Formula	Space group	Theory	Result	measured
KBrO3	R3m	DFT (r2SCAN)	V/N 16.9 Å3/atom	volume 16.95 Å³/atom (diffraction)
NiIn$_2$GeO$_6$	R3	r2SCAN+U	formation energy from the elements -1.76 eV/atom	-